Calculated properties

Q: What does PBE0 give for Ga substituting for As in Sb2AsS2 (space group C2/m) (25% Ga)?
A: The calculated largest spacing between adjacent energy levels near the Fermi level is 1.448 eV and the calculated HOMO-LUMO gap is 1.448 eV.

Task: estimate the r2SCAN+SOC result for Sb substituting for Bi (3-fold site) in HP-Bi2O3 (space group P31c) (1 in 16).
Answer: calculated largest spacing between adjacent energy levels near the Fermi level 1.983 eV and calculated HOMO-LUMO gap 1.983 eV
Measurements on undoped Bi2O3 (phase not stated) find a band gap of 2.8 eV (300 K, direct).

Q: What does SOGGA11-X give for Ga_Al in ordered AlAs0.5Sb0.5 (space group I-42d) (x_Ga = 5%)?
A: The calculated largest spacing between adjacent energy levels near the Fermi level is 3.628 eV and the calculated HOMO-LUMO gap is 3.628 eV.

Task: estimate the r2SCANh result for Mo substituting for Hg in cinnabar (HgS) (space group P3221) (1 in 12) (remark: doubtful: the moment doesn't fit the electron count, so bands are partly filled on this k-mesh).
Answer: calculated largest spacing between adjacent energy levels near the Fermi level 1.126 eV, calculated HOMO-LUMO gap 0.000 eV, net μ_spin per cell 2.5 Bohr magnetons and maximum local spin moment 2.016 Bohr magnetons
When undoped HgS (red HgS, P3121) is measured, the band gap is 2.1 eV.

Q: What does TM give for neutral V_In (site 2 of 2) in In3GaAl2Sb6 (space group P2) (supercell size: 24 atoms)?
A: The calculated largest spacing between adjacent energy levels near the Fermi level is 0.398 eV and the calculated HOMO-LUMO gap is 0.000 eV.

Task: estimate the HSE06 result for ordered In0.5Ga0.5P0.25As0.75 (space group Pm).
Answer: calculated largest spacing between adjacent energy levels near the Fermi level 0.885 eV and calculated HOMO-LUMO gap 0.885 eV

Task: estimate the HSE06 result for neutral V_P (site 1 of 4) in In2GaBP4 (space group Pm) (supercell size: 32 atoms).
Answer: calculated largest spacing between adjacent energy levels near the Fermi level 0.547 eV and calculated HOMO-LUMO gap 0.000 eV

Q: What does optB86b-vdW give for neutral V_O (site 2 of 2) in LiCO2 (space group P2_1/c) (supercell size: 32 atoms)?
A: The calculated largest spacing between adjacent energy levels near the Fermi level is 2.494 eV and the calculated HOMO-LUMO gap is 1.383 eV.

Task: estimate the PBE0-1/3 result for In2B5N7 (space group Cm).
Answer: calculated largest spacing between adjacent energy levels near the Fermi level 3.087 eV and calculated HOMO-LUMO gap 3.087 eV

Task: estimate the DD-PBE0 result for Au_Si in 2H-silicon carbide (space group P6_3mc) (x_Au = 4.17%).
Answer: calculated largest spacing between adjacent energy levels near the Fermi level 1.494 eV, calculated HOMO-LUMO gap 1.175 eV, net μ_spin per cell 3 Bohr magnetons and maximum local spin moment 0.594 Bohr magnetons
Measurements on undoped SiC (2H, P63mc) find a band gap of 3.2 eV.

Task: estimate the DSH result for neutral Se_S (site 2 of 2) in ordered PbS0.75Se0.25 (space group R-3m) (supercell size: 32 atoms).
Answer: calculated largest spacing between adjacent energy levels near the Fermi level 0.622 eV and calculated HOMO-LUMO gap 0.622 eV

Q: What does rev-vdW-DF2 give for Re substituting for Mo in WMoS3Se (space group P-1) (1 in 4)?
A: The calculated largest spacing between adjacent energy levels near the Fermi level is 0.435 eV and the calculated HOMO-LUMO gap is 0.000 eV.

Task: estimate the HISS result for TlPS3 (space group Immm).
Answer: calculated largest spacing between adjacent energy levels near the Fermi level 3.321 eV and calculated HOMO-LUMO gap 3.321 eV

Task: estimate the r2SCAN result for a neutral H interstitial in LiAs (space group P21/c) (32-atom cell).
Answer: calculated largest spacing between adjacent energy levels near the Fermi level 0.299 eV and calculated HOMO-LUMO gap 0.000 eV

Task: estimate the HSEsol result for O substituting for Cl (4-fold site) in KCdCl3 (space group Imma) (1 in 18).
Answer: calculated largest spacing between adjacent energy levels near the Fermi level 2.849 eV, calculated HOMO-LUMO gap 2.849 eV, net μ_spin per cell 1 Bohr magnetons and maximum local spin moment 0.916 Bohr magnetons

Task: estimate the PBE0 result for Cl substituting for O in SrHOBr (space group P63mc) (1 in 8).
Answer: calculated largest spacing between adjacent energy levels near the Fermi level 3.855 eV, calculated HOMO-LUMO gap 3.855 eV and net μ_spin per cell 1 Bohr magnetons

Q: What does HSE06 give for SiGe (space group P63mc)?
A: The calculated largest spacing between adjacent energy levels near the Fermi level is 0.833 eV and the calculated HOMO-LUMO gap is 0.833 eV.
Experimentally, Si0.5Ge0.5 (alloy, amorphous) has an optical gap of 1.43 eV (film, hydrogenated a-Si,Ge:H, about 50 at.% Ge, magnetron sputtered, Tauc plot).

Q: What does DD-r2SCANH give for Mg2Cd4SeTe5 (space group P3m1)?
A: The calculated largest spacing between adjacent energy levels near the Fermi level is 1.880 eV and the calculated HOMO-LUMO gap is 1.880 eV.

Q: What does r2SCAN give for Zn_Cu in Cu2CdGeTe4 (space group I-42m) (1 of 8 replaced)?
A: The calculated largest spacing between adjacent energy levels near the Fermi level is 0.533 eV and the calculated HOMO-LUMO gap is 0.000 eV.

Task: estimate the r2SCAN result for Cd substituting for Sc (site 2 of 2) in Sc2TaNbO8 (space group P2) (1 in 4).
Answer: calculated largest spacing between adjacent energy levels near the Fermi level 3.985 eV and calculated HOMO-LUMO gap 0.000 eV

Task: estimate the DD-r2SCANH result for Gd_Sc in thortveitite-type scandium disilicate (1 of 8 replaced).
Answer: calculated largest spacing between adjacent energy levels near the Fermi level 8.165 eV, calculated HOMO-LUMO gap 8.165 eV, net μ_spin per cell 7 Bohr magnetons and maximum local spin moment 6.944 Bohr magnetons

Q: What does HSE06 give for Ta_In in wurtzite indium arsenide (space group P6_3mc) (x_Ta = 4.17%) (remark: doubtful: a hybrid seldom loses a moment, so this one has probably kept a false state from its start)?
A: The calculated largest spacing between adjacent energy levels near the Fermi level is 0.568 eV, the net μ_spin per cell is 0.000 Bohr magnetons and the maximum local spin moment is 0.000 Bohr magnetons.
In the lab, InAs (wurtzite, P63mc) shows a band gap of 0.44 eV (nanostructure, 300 K, polarized photocurrent spectroscopy).

Q: What does PBEsol give for Bi_Zr in a sheet of HfZrSnSe6 (1 of 4 replaced)?
A: The calculated largest spacing between adjacent energy levels near the Fermi level is 0.282 eV and the calculated HOMO-LUMO gap is 0.000 eV.

Task: estimate the HISS result for Te_In (site 1 of 2) in monoclinic indium vanadate (space group C2/m) (x_Te = 25%).
Answer: calculated largest spacing between adjacent energy levels near the Fermi level 2.219 eV, calculated HOMO-LUMO gap 2.219 eV, net μ_spin per cell 1 Bohr magnetons and maximum local spin moment 0.176 Bohr magnetons

Q: What does mBEEF give for Al_Ti in TiSnS4 (space group P-3m1) (x_Al = 12.5%)?
A: The calculated largest spacing between adjacent energy levels near the Fermi level is 0.327 eV and the calculated HOMO-LUMO gap is 0.000 eV.

Q: What does M06-2X give for zircon-type yttrium orthovanadate?
A: The calculated largest spacing between adjacent energy levels near the Fermi level is 7.751 eV and the calculated HOMO-LUMO gap is 7.751 eV.
Measurements on YVO4 (I41/amd) find a band gap of 3.8 eV (zircon, single crystal, optical absorption and reflectance).

Task: estimate the r2SCAN result for Ti_Sc (site 1 of 3) in ordered Sc0.5Al0.5N (space group P4mm) (1 of 12 replaced) (remark: doubtful).
Answer: calculated largest spacing between adjacent energy levels near the Fermi level 0.658 eV

Q: What does r2SCAN+rVV10 give for KAgC2 (space group P4/mmm)?
A: The calculated largest spacing between adjacent energy levels near the Fermi level is 2.390 eV and the calculated HOMO-LUMO gap is 2.390 eV.

Task: estimate the HSE06 result for B substituting for Zn in Sc2ZnSnN4 (space group Pm) (1 in 4).
Answer: calculated largest spacing between adjacent energy levels near the Fermi level 1.736 eV and calculated HOMO-LUMO gap 0.000 eV

Task: estimate the DSH result for neutral Li_Ag (site 1 of 2) in LiAg2BiCl6 (space group R3) (supercell size: 30 atoms).
Answer: calculated largest spacing between adjacent energy levels near the Fermi level 5.340 eV and calculated HOMO-LUMO gap 5.340 eV

Q: What does revPBE0 give for neutral Cs_K in CsK2Br3 (space group Immm) (supercell size: 30 atoms)?
A: The calculated largest spacing between adjacent energy levels near the Fermi level is 6.408 eV and the calculated HOMO-LUMO gap is 6.408 eV.

Task: estimate the PBEsol+D3(BJ) result for neutral V_Cl (site 2 of 2) in ordered K0.5Na0.5SnCl3 (space group R3) (supercell size: 40 atoms).
Answer: calculated largest spacing between adjacent energy levels near the Fermi level 1.619 eV and calculated HOMO-LUMO gap 0.000 eV